Task: estimate the MACE-MPA-0 (machine-learned potential) result for CdMnGeO4 [Imma] (+1.2% biaxial strain in the (001) plane).
Answer: mean atomic volume 13 Å^3/atom

In the lab, PdTe2 (P-3m1) shows a volume of 23.90 Å³/atom (113 K, diffraction).
Task: estimate the r²SCAN+rVV10 result for PdTe2 [P-3m1].
Answer: mean atomic volume 25 Å^3/atom

Task: estimate the WC result for ZrTaTi2Si4 [Pmmm].
Answer: average DOS within approximately ±0.2 eV of the Fermi level 0.529 states/eV per atom

When HoB2 (P6/mmm) is measured, the net moment is 3 μB/atom (in a field of 5 T, at 2 K, by magnetisation, on a single crystal).
Q: What does DFT-PBEsol give for holmium diboride (HoB2) [P6/mmm, #191]?
A: The net spin moment is 1.3 μB per atom.